Compound; Space group; Case; Theory; Remark; Result; experimental value
PNSe; P3₂; -; SevenNet-l3i5 (machine-learned potential); -; frequency of the lowest Γ-point optical mode (negative values denote imaginary frequencies) 45.21 cm⁻¹; -
SrPtO3; Imma; -1% biaxial strain in the (100) plane; DFT (r2SCAN); -; calculated E_g (direct) 0.403 eV; -
Cu2ZnI3Cl; Cm; -; PET-OMat-S+D3(BJ) (machine-learned potential); -; bulk elastic modulus 30 GPa; -
AgCu₂Sn; Amm2; -; hybrid DFT (HSE06); -; calculated electronic band gap 0.00 eV; -
Na3Sr3AsSb2; P-62m; at 4.5 GPa; hybrid DFT (HSE06); -; calculated electronic band gap 1.70 eV; -
HfW₂AlN₄; P3m1; -; DFT (PBEsol); without LO-TO splitting; top zone-centre optical mode 753 cm⁻¹; -
double perovskite NaLa₂TaO₆; -; shear strain of +0.75% between the [010] and [100] directions; DFT (r2SCAN); -; frequency of the lowest Γ-point optical mode (negative values denote imaginary frequencies) 62.46 cm⁻¹; -
Ga₂Al₂As₃Sb; C2; -1% equibiaxial strain in (001); optB86b-vdW; -; mean atomic volume 24.4 Å^3/atom; -
Mg2Sc2Cd3Zn; P-4m2; -; PET-OMat-S (machine-learned potential); -; "second-order elastic constant C44 51.43 GPa; ν (Hill average) 0.277; polycrystalline longitudinal elastic wave velocity v_l 4.226 km s⁻¹; polycrystalline shear wave velocity 2.346 km s⁻¹; θ_D from elastic constants 284.0 K"; -
Sc₂FeCuCo₄C₂; I4/mmm; P = 4 GPa; AM05; -; mean atomic volume 10.7 Å^3/atom; -
NiCuGa; Amm2; -; DFT (r2SCAN); -; "unit-cell edge length a 4.047 Å; length of lattice vector b 5.012 Å; unit-cell parameter c 8.264 Å; volumetric mass density 7.607 g/cm^3; mean nearest-neighbor separation 2.403 Å"; -
NbAsS; Immm; +3% uniaxial strain along [001]; DFT (LDA); -; "DOS within ~0.2 eV of E_F 0.696 states/eV per atom; strain energy 7.017 meV per atom; longitudinal stress in uniaxial tension (+) or compression (−) 4.590 GPa"; -
VPd₂Zn; P4/mmm; -; hybrid DFT (HSE06); -; θ_D from elastic constants 397.6 K; -
Sc₄As₃Sb; Cmmm; -; DFT (PBEsol); -; "unit-cell edge length a 7.824 Å; length of lattice vector b 11.04 Å; unit-cell parameter c 3.889 Å; volumetric mass density 5.205 g/cm^3; mean nearest-neighbor separation 2.721 Å"; -
Ag2HgSnS2Se2; Fmm2; +2.4% biaxial strain in the (001) plane, other dimensions held; hybrid DFT (HSE06); -; "calculated E_g (direct) 0.610 eV; strain energy 9.429 meV per atom; average of the two in-plane principal stresses (tension taken as positive) 2.282 GPa"; -
MgPd₂Zn₃; P6/mmm; -; hybrid DFT (HSE06); without LO-TO splitting; top zone-centre optical mode 278 cm⁻¹; -
NiAgAl₄; P4/mmm; -; r²SCAN+rVV10; -; DOS within ~0.2 eV of E_F 0.347 states/eV per atom; -
CsKRb₂Li₄Te₄; I4mm; +1.5% equibiaxial strain in (001); DD-PBE0; -; calculated electronic band gap 3.68 eV; -
LiCuIn₂Se₄; I-42m; -; hybrid DFT (HSE06); -; mean atomic volume 25.5 Å^3/atom; -
CsPbBr₃; Cmcm; +1.2% equibiaxial strain in (010); DFT (r2SCAN); -; "frequency of the lowest Γ-point optical mode (negative values denote imaginary frequencies) 24.05 cm⁻¹; mean electronic dielectric constant ε_∞ 3.801; mean long-wavelength refractive index 1.950"; -
Ga₄C₃; R-3m; -0.8% equibiaxial strain in (0001); PET-OMat-S (machine-learned potential); -; frequency of the lowest Γ-point optical mode (negative values denote imaginary frequencies) 93.43 cm⁻¹; -
Si₂CGe; Fmm2; uniaxial [001] strain of -1.6%; GFN1-xTB (tight binding); without LO-TO splitting; top zone-centre optical mode 608 cm⁻¹; -
GaAl2As2P; Cm; -; DFT (r2SCAN); doubtful; m_e* 0.33 mₑ; -
Mg₅PdSn; P4/mmm; -; SG4; -; mean atomic volume 20.9 Å^3/atom; -
Ca₂Sn₃O₈; C2/m; uniaxial [010] strain of -2%; DFT (r2SCAN); -; static ε_r 8.9; -
SiTe; Cmc2₁; -3% (010) biaxial strain, out-of-plane dimension fixed; rev-vdW-DF2; -; frequency of the lowest Γ-point optical mode (negative values denote imaginary frequencies) 62.51 cm⁻¹; -
GaAlB₂N₄; Cm; -; PET-MAD-S 1.6 (machine-learned potential); -; bulk elastic modulus 274 GPa; -
TaSiAs; P4/nmm; -; PET-OMAD-S (machine-learned potential); -; mean atomic volume 15.8 Å^3/atom; volume = 16.03 Å³/atom (diffraction)
MoB2; P63/mmc; -; hybrid DFT (HSE06); -; calculated electronic band gap 0.00 eV; MoB2 (hexagonal, P6/mmm): band gap = 0 eV (metallic, no gap)
AlIn₅SbAs₅; P1; -; DFT (PBEsol); -; "polycrystalline longitudinal elastic wave velocity v_l 3.910 km s⁻¹; polycrystalline shear wave velocity 2.109 km s⁻¹; θ_D from elastic constants 229.1 K"; -
Ti3SeS; Cmcm; on the lattice of Zr3SeS; hybrid DFT (HSE06); -; calculated electronic band gap 0.00 eV; -
SrCaCdAsP; Cmc21; -; WC; -; calculated electronic band gap 0.76 eV; -